Calculated properties

GGA-PBE run on rutile FeF2 [P42/mnm], +1% uniaxial strain along [001] finished: maximum site-projected spin moment = 3.606 μB, energy difference ΔE with respect to the unstrained lattice = 0.278 meV atom⁻¹, uniaxial stress σ (positive in tension) = 0.887 GPa [measured: unstrained FeF2 (rutile, P42/mnm): ordered moment = 4.05 μB (powder, for Fe, neutron diffraction)]
r²SCAN run on Mn2HfTiO6 [R3], biaxially strained by +1% in the (0001) plane finished: maximum site-projected spin moment = 4.388 μB